Simulation summary

compound, symmetry, system, theory, V/N [Å^3/atom], measured
CdSiN₂, #160, +1% (0001) biaxial strain, DFT-LDA, 11.9, -
GaBNP, #156, -, rev-vdW-DF2, 13.3, -
rutile TiO2, P42/mnm, -1% uniaxial strain along [100], DFT (PBEsol), 10.3, "unstrained TiO2 (P42/mnm): volume = 10.39 Å³/atom (300 K, diffraction)"
Ga₄PAsSb₂, #1, "Cm chemical order, 54% hetero-pairs", SevenNet-l3i5 (machine-learned potential), 25.6, -
TaMo₃N₄, #166, 3 GPa, r2SCAN meta-GGA, 10.2, -
Nb₂O₅, #11, -, PBE+D3(BJ), 12.9, Nb2O5 (C2/c): volume = 11.91 Å³/atom (diffraction)
cotunnite (PbCl₂), -, -, DFT (PBE), 28.2, volume = 25.91 Å³/atom (diffraction)
SnSiGe₂, #157, -, PET-OMat-S (machine-learned potential), 25.9, -
Sc₄GaN₅, #166, -, DFT-LDA, 10.6, -
zinc-blende ZnTe, -, -1% (001) biaxial strain, PET-MAD-S 1.6 (machine-learned potential), 28.3, unstrained ZnTe (F-43m): volume = 28.22 Å³/atom (diffraction)
CuInIr₄O₈, #216, -, DFT (PBE), 12.6, -
Mo₃Mn₂Al₆, #2, -, DFT (PBE), 14.9, -
Fe₄Co, #139, -, DFT (PBEsol), 11.0, -
C15 LaNi₂, -, +1% (111) biaxial strain, DFT (PBE), 16.9, unstrained LaNi2 (Fd-3m): volume = 16.56 Å³/atom (diffraction)
kesterite-type Cu₂ZnGeSe₄, -, -, DFT (PBEsol), 21.5, Cu2ZnGeSe4 (I-42m): volume = 21.73 Å³/atom (diffraction)
Gd₂HfCu₉, #166, -, PBE+U, 16.4, -